Calculated properties

Sr2CoO3Cl in P4/nmm, spins ferromagnetic
functional: GGA-PBEsol
mean density of states in a window of roughly ±0.4 eV centred on E$_F$: 0.566 states/eV per atom
spin polarization near the Fermi level: -48.38 %
largest atomic spin magnetic moment: 1.861 μB
experiment: Sr2CoO3Cl (P4/nmm): ordered moment 2.82 μB (for Co, 3 K, neutron powder diffraction)

IrCo6Ni5 in Cmmm, +1.5% uniaxial strain along [001]
functional: HISS
mean density of states in a window of roughly ±0.4 eV centred on E$_F$: 0.337 states/eV per atom
spin polarization near the Fermi level: -38.20 %
largest atomic spin magnetic moment: 2.102 μB

CaPdGa in P2$_1$/c, +2% (100) biaxial strain
functional: HSE
mean density of states in a window of roughly ±0.4 eV centred on E$_F$: 0.306 states/eV per atom

CoAu$_2$Cu$_3$Sn$_6$ in P3m1
functional: GGA-PBEsol
mean density of states in a window of roughly ±0.4 eV centred on E$_F$: 0.437 states/eV per atom